First-principles data

In the lab, Mo3Os (Pm-3n) shows a volume of 15.33 Å³/atom (diffraction).
Task: estimate the PBEsol result for Cr3Si-type Mo3Os.
Answer: volume 15 Å3/atom

In experiments on O4VY (I41/amd), the volume is 13.28 Å³/atom (diffraction).
Q: What does r2SCAN give for wakefieldite (O4VY)?
A: The volume is 13 Å3/atom.

Q: What does r2SCAN give for hexagonal Fe3SiTi2 (P6_3/mmc)?
A: The volume is 13 Å3/atom.

Q: What does r2SCAN give for orthorhombic O6SbTaTi (Pna2_1)?
A: The volume is 13 Å3/atom.

Task: estimate the HSE06+D3 result for cubic GeIn4Se4 (Pa-3).
Answer: volume 26 Å3/atom

Q: What does HSE06 give for tetragonal ordered GaSb0.5P0.5 (I-42d)?
A: The volume is 24 Å3/atom.

Q: What does r2SCAN give for orthorhombic OSc3Zn (Cmcm)?
A: The volume is 17 Å3/atom.

Task: estimate the HSE06+D3 result for tetragonal ordered Mg0.2Hg0.8Te (I-4).
Answer: volume 33 Å3/atom

Experimentally, O2Ti (Pnma) has a volume of 11.43 Å³/atom (diffraction).
Q: What does r2SCAN+U give for ramsdellite O2Ti (non-spin-polarized)?
A: The volume is 11 Å3/atom.

Q: What does r2SCAN give for trigonal HfNTi (P-3m1)?
A: The volume is 14 Å3/atom.

Task: estimate the HSE06 result for Li4Ge2O5 (Cm) (no spin).
Answer: volume 11 Å3/atom

Q: What does r2SCAN+U+rVV10 give for monoclinic Cr3O8P2 (P2_1/c)?
A: The volume is 12 Å3/atom.

Q: What does HSE06+D3 give for CdZn3S4 (P-43m)?
A: The volume is 20 Å3/atom.

Q: What does r2SCAN+rVV10 give for CNb2S MAX phase?
A: The volume is 14 Å3/atom.

In experiments on O4PV (Cmcm), the volume is 10.65 Å³/atom (diffraction).
Q: What does r2SCAN+U+rVV10 give for CrVO4-type O4PV (Cmcm)?
A: The volume is 11 Å3/atom.

Q: What does r2SCAN+U+rVV10 give for monoclinic VTcOF5·4H2O (P2_1)?
A: The volume is 9 Å3/atom.

Q: What does r2SCAN+rVV10 give for trigonal Ag2CaSe2 (P-3m1)?
A: The volume is 23 Å3/atom.

Q: What does r2SCAN+rVV10 give for tetragonal In2SbSe (P4/mmm)?
A: The volume is 26 Å3/atom.

Q: What does r2SCAN+rVV10 give for tetragonal Bi4NiTb2 (P-4m2)?
A: The volume is 27 Å3/atom.

Task: estimate the r2SCAN result for orthorhombic CMo2.
Answer: volume 12 Å3/atom

Q: What does r2SCAN give for rhombohedral BaP2Sn2 (R-3m)?
A: The volume is 28 Å3/atom.

Task: estimate the r2SCAN result for Rh2MnAl (Fm-3m).
Answer: volume 14 Å3/atom

Q: What does r2SCAN give for cubic Ga3RuY (Pm-3m)?
A: The volume is 17 Å3/atom.

In the lab, RhAs (Pnma) shows a volume of 15.09 Å³/atom (diffraction).
Task: estimate the r2SCAN result for RhAs (Pnma).
Answer: volume 16 Å3/atom